First-principles data

compound  symmetry  system  theory  remark  formation energy [eV/atom]  experiment
WNbS2Te2  P3m1  -  PBE+D3(BJ)  -  -0.62  -
PbSi2  P3m1  -  MACE-MPA-0 (machine-learned potential)  -  0.35  -
NaLiS2  P-6m2  -  PBEsol+D3(BJ)  -  -1.01  -
GaAlBAs3  Cm  -  MACE-MPA-0 (machine-learned potential)  doubtful: it includes the strain energy of another functional's geometry  -0.02  -
MgCdGe₂O₄  R3m, #160  -  PBEsol  -  -1.34  -
SiGe₂  P3̄m1, #164  -  LAK  -  0.03  -
MgCd3Zn2O6  P3m1  -  SevenNet-0 (machine-learned potential)  -  -1.41  -
MnPBr  Pca21  spins ferromagnetic  LDA  doubtful  -0.27  -
Ba2BiTaO6  P4/mmm  -  r2SCAN  -  -2.60  -
Pb₃Si₃N₈  R3̄m, #166  -  PET-MAD-S 1.6 (machine-learned potential)  -  0.30  -
Zn₃P₂  Pn3̄m, #224  -  LDA  doubtful: it includes the strain energy of another functional's geometry  0.02  Zn3P2 (P42/nmc): formation enthalpy -173 kJ/mol (give or take 0.022, from black phosphorus, at 298 K, from electromotive forces of galvanic cells)
MgSn3O4  P4mm  -  optB88-vdW  -  -1.72  -
YLuSi₂O₇  C2, #5  -  PBEsol  -  -3.29  -
InB₃N₄  Pmm2, #25  -  PBE+D3  doubtful: it includes the strain energy of another functional's geometry  -0.09  -
CoCdCr₄O₈  F4̄3m, #216  -  LDA  not the ground state; doubtful: it includes the strain energy of another functional's geometry  -1.76  -
Ba₃ZrTi₂O₉  P4/mmm, #123  -  revPBE  doubtful: it includes the strain energy of another functional's geometry  -2.96  -
Pb3Hf2TiO9  P4/mmm  -  MACE-MPA-0 (machine-learned potential)  -  -2.61  -
Ta₂PAsS₆  Cm, #8  -  PBE+D3(BJ)  -  -0.55  -
Li₂SnF₆  P3̄1m, #162  -  PBE+D3(BJ)  -  -2.97  -
CsRbCrF₆  Cmcm, #63  -  PBE+U  -  -2.98  -
ScTiO₃  R3m, #160  -  AM05  doubtful: it includes the strain energy of another functional's geometry  -3.05  -
K₂LiScCl₆  Fm3̄m, #225  -  PBE  -  -2.06  -
Ag₉Au₅  P3m1, #156  -  vdW-DF-C09  -  -0.02  -
SrVAs₂  I4/mmm, #139  -  PBE  doubtful: it includes the strain energy of another functional's geometry  -0.70  -